monoclinic Al2TeS4 (No. 12) by r2SCAN+D3(BJ) (remark: without LO-TO splitting) → highest zone-center phonon frequency 542 cm-1
L12 Ni3Ti (No. 221) by HISS → volume 11.2 Å³/atom; vs observed: Ni3Ti (P63/mmc): volume 11.67 Å³/atom (diffraction)
rhombohedral copper scandium oxide CuSc2O (No. 160), -3% (0001) biaxial strain by WC → density of states within about 0.2 eV of the Fermi level 0.846 states/eV per atom, mean Fermi velocity 2.223 10⁵ m/s
hexagonal barium copper germanide BaCuGe (No. 187) by DFT-LDA → computed band gap 0.00 eV
tetragonal magnesium manganese oxide MgMnO2 (No. 123) by r²SCAN (remark: not the ground state) → volume 10.2 Å³/atom
triclinic In3TlH4Te4 (No. 1) by rVV10 → hole mass (harmonic mean over directions) 2.293 m_e, shear modulus (Hill average) 7.31 GPa, Young's modulus (Hill average) 18.20 GPa, Poisson's ratio (Hill average) 0.244
cubic zirconium ruthenium iron germanide ZrRuFeGe (No. 216) by r²SCAN (remark: doubtful) → mean electron effective mass 0.80 m_e
BeMg3S4 (P-43m) by DFT-LDA → formation energy -1.39 eV/atom